Calculated properties

| compound | symmetry | system | experiment | functional | volume [Å³ per atom] |
|---|---|---|---|---|---|
| Pd3NiGe4 | Pm | at 10 GPa | - | RPBE | 15.2 |
| rhombohedral tungsten disulphide | - | - | volume 17.74 Å³/atom (diffraction) | GFN1-xTB (tight binding) | 16.9 |
| wurtzite GaSb | P63mc | started as wurtzite | - | DFT (r2SCAN) | 28.8 |
| Hf$_2$WVO$_8$ | No. 12 | -1% biaxial strain in the (001) plane | - | DFT-PBE | 12.0 |
| Sc2TiNbAg4 | Pmm2 | - | - | DFT (r2SCAN) | 18.5 |
| B2 YRh | No. 221 | at 8 GPa | YRh (Pm-3m) at ambient pressure: volume 19.77 Å³/atom (diffraction) | SevenNet-l3i5 (machine-learned potential) | 19.1 |
| NbRuB | No. 189 | - | - | DFT-PBEsol | 12.0 |
| In$_2$VPO$_8$ | No. 38 | +3.6% biaxial strain in the (001) plane | - | rev-vdW-DF2 | 13.6 |
| Ta$_3$NbS$_{10}$ | No. 25 | - | - | DFT-PBE | 22.9 |
| In$_2$AlAs$_3$ | No. 9 | -2% biaxial strain in the (010) plane | - | PET-OMAD-S (machine-learned potential) | 25.7 |
| Ga$_2$Al$_3$Sb$_5$ | No. 119 | at 6 GPa | - | DFT-PBE | 27.3 |
| Ge$_3$Sn | No. 164 | - | - | DFT-PBE | 26.9 |
| nickel disilicide | No. 225 | - | volume 13.17 Å³/atom (diffraction) | GFN1-xTB (tight binding) | 15.0 |
| Ga4AlNAs4 | I-4m2 | - | - | PBE+D3 | 20.8 |
| CoNiTi$_2$O$_6$ | No. 146 | +0.5% uniaxial strain along [0001] | - | rigid-ion Morse (force field) | 10.5 |
| Ge$_2$ZrTiO$_6$ | No. 123 | - | - | SevenNet-0 (machine-learned potential) | 13.1 |